DFT results

Calculations on Ti4Co7Ge6 [Im-3m] with WC yield a computed bandgap energy of 0.0 eV.
With GFN1-xTB (tight binding), we obtain for TaW3S2Se6 [Pm] (+0.75% uniaxial strain along [001]) a computed bandgap energy of 0.0 eV.
Calculations on cubic AgNbO3 with HSE06@PBE yield a computed bandgap energy of 3.4 eV. In the lab, AgNbO3 (perovskite) shows a band gap of 2.8 eV.
With HSE, we obtain for ordered In0.75Al0.25P0.75As0.25 [P3m1] (+0.75% [0001] uniaxial strain) a computed bandgap energy of 1.3 eV.
Calculations on MnSiN2 [Pna21] (+3.6% biaxial strain in (001), no Poisson relaxation) with GGA-PBEsol yield a computed bandgap energy of 1.4 eV. In the lab, unstrained MnSiN2 (Pna21) shows a band gap of 3.5 eV (powder, diffuse reflectance).
Calculations on BiPb2TaO6 [Fm-3m] with LDA yield a computed bandgap energy of 0.5 eV.
Calculations on WAg [Pmma] with PBE+SOC yield a computed bandgap energy of 0.0 eV.
Calculations on ZnTiO3 [Pna21] (biaxial ε∥ = +3%, (001) plane) with HSEsol yield a computed bandgap energy of 4.4 eV. Measurements on unstrained ZnTiO3 (R-3) find a band gap of 3.1 eV.
With GW (G₀W₀@PBEsol), we obtain for zinc blende Si0.5Ge0.5 a computed bandgap energy of 1.0 eV. Measurements on Si0.5Ge0.5 (alloy, amorphous) find an optical gap of 1.43 eV (film, hydrogenated a-Si,Ge:H, about 50 at.% Ge, magnetron sputtered, Tauc plot).
Calculations on Mg2STe [P3m1] (+2% biaxial strain in the (0001) plane, other dimensions held) with HSEsol yield a computed bandgap energy of 2.4 eV.
With LDA, we obtain for Sc2TaVAl2As2 [Pm] a computed bandgap energy of 0.0 eV.
With GGA-PBE, we obtain for Ta2O5 [Pmmn] (+2.25% biaxial strain in the (001) plane) a computed bandgap energy of 1.9 eV. As measured, unstrained Ta2O5 (Amm2) has a band gap of 4.0 eV (powder, diffuse reflectance).
With HSE06@PBE, we obtain for zinc blende CdSe a computed bandgap energy of 1.4 eV. In experiments on it, the band gap is 1.7 eV (zincblende, 300 K).
Calculations on InN with B3PW91 yield a computed bandgap energy of 0.8 eV. Measurements on InN (P63mc) find a band gap of 0.7 eV (wurtzite, 298 K, approximate).
Calculations on Ga3AlN4 [Cm] (-3% biaxial strain in the (010) plane) with GLLB-SC yield a computed bandgap energy of 3.9 eV. Measurements on Ga3AlN4 (alloy, P63mc) find a band gap of 3.95 eV (film, 106 nm, 300 K, spectroscopic ellipsometry).
Calculations on LiScF4 [R-3m] (at 3 GPa) with BLYP yield a computed bandgap energy of 5.7 eV.